FePO4 (Pbca): calculated and measured properties

Density
- measured: 2.663 g/cm³ (ζ, crystal structure)
- calculated, r2SCAN+U: 2.63 g/cm³

Volume
- measured: 15.67 Å³/atom (295 K, diffraction)
- calculated, r2SCAN+U: 15.88 Å³/atom